Bi2InO4F [P2/m]
functional: DFT (r2SCAN)
bulk modulus B: 91 GPa

matlockite-type SrClF [P4/nmm]
functional: DFT (r2SCAN)
average volume per atom: 20 Å³ per atom
lab value: volume = 19.74 Å³/atom (diffraction)

MgO, N at the O position
functional: the study of a defect (r²SCAN, against HSE06's band edges)
energy of formation of the defect with the Fermi energy at the gap centre, in the growth limit that favours it: 1.19 eV

Sr23Ca8AgO32 [P4/mmm]
functional: DFT (r2SCAN)
ΔH_f: -2.9 eV per atom